First-principles data

zincblende GaSb (F-43m, No. 216) by r²SCAN => direction-averaged hole mass mh (harmonic mean) 0.065 mₑ [expt.: hole mass = 0.06 m_e (smallest effective mass)]
CuIn2 (Fm-3m, No. 225), uniaxial [001] strain of -0.8% by PET-OMat-S (machine-learned potential) => V/N 21.5 Å^3/atom
w-BN (P63mc, No. 186), +2.4% biaxial strain parallel to (0001) by revPBE+D3 => V/N 6.2 Å^3/atom [expt.: unstrained BN (F-43m): volume = 5.91 Å³/atom (diffraction)]
SnSi4C5 (R3m), -0.75% biaxial strain in the (10-10) plane by PBEsol => direction-averaged hole mass mh (harmonic mean) 0.613 mₑ, total energy per atom referenced to zero strain 2.011 meV per atom, mean in-plane normal stress in the tension-positive convention -3.724 GPa